DFT results

C$_{14}$H$_{10}$BrMnN$_2$O$_3$S [P$\bar{1}$] by r2SCAN+rVV10 => mean atomic volume 11 Å^3/atom
Pb$_3$Sr$_2$ [P4/mbm] by r2SCAN => mean atomic volume 35 Å^3/atom [measured: volume 34.18 Å³/atom (293 K, diffraction)]
HgRbGeSe$_3$ [C2/m] by r2SCAN+rVV10 => mean atomic volume 30 Å^3/atom
Nb$_2$Ti$_3$Hf [C2/m] by r2SCAN => mean atomic volume 18 Å^3/atom
PtIr$_5$ [Cmmm] by r2SCAN => mean atomic volume 14 Å^3/atom
Nb6RuPt [Pm-3] by r2SCAN => mean atomic volume 17 Å^3/atom
Au$_2$Sr$_4$N [I4/mmm] by r2SCAN => mean atomic volume 29 Å^3/atom
CuAg$_2$CsS$_2$ [C2/m] by r2SCAN+rVV10 => mean atomic volume 28 Å^3/atom
Fe$_2$Cu$_{10}$Sb$_4$S$_{13}$ [I$\bar{4}$2m] by r2SCAN => mean atomic volume 19 Å^3/atom
InCo$_2$La$_2$ [Pbam] by r2SCAN => mean atomic volume 24 Å^3/atom
Co$_2$Cs$_2$Cl$_7$ [C2/m] by r2SCAN+U+rVV10 => mean atomic volume 30 Å^3/atom
MnKCl$_2$F [P4/mmm] by r2SCAN+U => mean atomic volume 22 Å^3/atom